Computed values

MgAg6Sn (Fm-3m, cubic) / r²SCAN / volume 18.1 Å³ per atom
AgSbS2 (Fd-3m) / r²SCAN+rVV10 / volume 21.0 Å³ per atom; vs experimental value: AgSbS2 (C2/c): volume 23.17 Å³/atom (diffraction)
Rb2BiSbTe4 (P2/m, monoclinic) / r²SCAN+rVV10 / volume 37.6 Å³ per atom
BeAlB4 (Cmmm, orthorhombic) / GGA-PBE / volume 8.0 Å³ per atom
ScRh3Ge2 (P6/mmm) / r²SCAN / volume 16.2 Å³ per atom
NaLaNb4O12 (Pmm2) / r²SCAN / volume 13.4 Å³ per atom
Sc3C2Cl (P-3m1, trigonal) / rev-vdW-DF2 / volume 14.8 Å³ per atom
Zr2ReTc3 (Cmcm, orthorhombic) / r²SCAN / volume 17.1 Å³ per atom